First-principles data

formula; space group; experimental value; functional; remark; result
HgTa2S4; R32; -; r2SCAN+rVV10; the magnetic order is undecided; "maximum local magnetic moment 0.15 μB; spontaneous magnetization 0.03 T; absolute value of the spin polarization at E_F 8 %; energetic preference for ferromagnetism over the lowest-lying alternative ordering 0.0 meV per magnetic atom"
Li2NiZnAs2; P-4m2; -; r2SCAN+rVV10; -; "maximum local magnetic moment 0.55 μB; spontaneous magnetization 0.00 T; absolute value of the spin polarization at E_F 0.00 %; energetic preference for ferromagnetism over the lowest-lying alternative ordering -10.2 meV per magnetic atom"
D019 Fe3Sn; P63/mmc; ordered moment = 2.2 μB (for Fe, saturation magnetisation), saturation magnetisation = 1.48 T (300 K); r2SCAN; -; "maximum local magnetic moment 2.78 μB; spontaneous magnetization 1.64 T; absolute value of the spin polarization at E_F 33 %; energetic preference for ferromagnetism over the lowest-lying alternative ordering 49 meV per magnetic atom"
SrCoN; P42/mmc; -; r2SCAN; -; "maximum local magnetic moment 1.43 μB; spontaneous magnetization 0.00 T; absolute value of the spin polarization at E_F 0.00 %; energetic preference for ferromagnetism over the lowest-lying alternative ordering -303 meV per magnetic atom"
Mg11Zn4TiS16; Fmm2; -; r2SCAN; the magnetic order is undecided; "maximum local magnetic moment 1.37 μB; spontaneous magnetization 0.04 T; absolute value of the spin polarization at E_F 85 %; energetic preference for ferromagnetism over the lowest-lying alternative ordering 2 meV per magnetic atom"
Co3Cu4; I4/mmm; -; r2SCAN; the magnetic order is undecided; "maximum local magnetic moment 1.93 μB; spontaneous magnetization 0.00 T; absolute value of the spin polarization at E_F 0.00 %; energetic preference for ferromagnetism over the lowest-lying alternative ordering -1 meV per magnetic atom"
KMn2F5; Cmmm; -; r2SCAN+U; -; "maximum local magnetic moment 4.21 μB; spontaneous magnetization 0.00 T; energetic preference for ferromagnetism over the lowest-lying alternative ordering -25 meV per magnetic atom"
Mg11Mo12O48; C2/m; -; r2SCAN+U; -; "maximum local magnetic moment 0.52 μB; spontaneous magnetization 0.00 T; energetic preference for ferromagnetism over the lowest-lying alternative ordering -1.3 meV per magnetic atom"
Sc3Hf11C13; R-3m; -; r2SCAN; the magnetic order is undecided; "maximum local magnetic moment 0.02 μB; spontaneous magnetization 0.03 T; absolute value of the spin polarization at E_F 25 %"
Nb3V7O20; Cm; -; r2SCAN; the magnetic order is undecided; "maximum local magnetic moment 1.31 μB; energetic preference for ferromagnetism over the lowest-lying alternative ordering 4 meV per magnetic atom"
Ti4Mn4Si7; I4/mmm; -; r2SCAN; -; "maximum local magnetic moment 1.93 μB; spontaneous magnetization 0.00 T; absolute value of the spin polarization at E_F 0.00 %; energetic preference for ferromagnetism over the lowest-lying alternative ordering -28 meV per magnetic atom"
Sc4MgCl; P-6m2; -; r2SCAN+rVV10; -; "maximum local magnetic moment 0.44 μB; spontaneous magnetization 0.17 T; absolute value of the spin polarization at E_F 25 %; energetic preference for ferromagnetism over the lowest-lying alternative ordering 7 meV per magnetic atom"